Task: estimate the TASK result for alpha-TeO2 (P4_12_12, No. 92).
Answer: computed smallest direct gap 4.152 eV
When it is measured, the smallest direct gap is 3.79 eV (alpha-TeO2 (paratellurite), powder, diffuse reflectance spectroscopy).

Task: estimate the PET-MAD-S 1.6 (machine-learned potential) result for Sr2IrPtGe6 (Amm2, No. 38).
Answer: formation energy -0.62 eV per atom

Q: What does LAK give for ZrTiTe4 (C2/m) (at 3 GPa)?
A: The density of states within about 0.2 eV of the Fermi level is 0.311 states/eV per atom.

Task: estimate the r2SCAN result for TiV2RuN4 (P-3m1, No. 164).
Answer: formation energy -0.93 eV per atom

Task: estimate the PBEsol result for Ba2CuIrGe6 (Amm2).
Answer: bulk modulus 77 GPa

Task: estimate the PBEsol result for Ca2AuP (Fm-3m, No. 225) (on the lattice of Ba2AuP).
Answer: computed smallest direct gap 0.152 eV

Task: estimate the LDA result for HgZn2S3 (R3m, No. 160).
Answer: mean electron effective mass 0.11 electron masses

Task: estimate the r2SCAN result for SiGe5 (P-4m2).
Answer: computed band gap 0.58 eV

Q: What does LDA give for AlGaO2Cl2 (Pmm2, No. 25)?
A: The hole mass (harmonic mean over directions) is 1.978 m_e, the shear modulus (Hill average) is 38.50 GPa, the Young's modulus (Hill average) is 94.42 GPa and the Poisson's ratio (Hill average) is 0.226.

Q: What does PBEsol give for La2Ti2O7 (C2/m, No. 12)?
A: The bulk modulus is 94 GPa.

Q: What does PBEsol give for Ti2Nb3Fe (R-3m, No. 166)?
A: The elastic Debye temperature is 365.7 K.

Task: estimate the HSE06 result for SrPt2Hg3 (P6/mmm, No. 191) (+2.25% shear strain between [0001] and [11-20]).
Answer: computed band gap 0.00 eV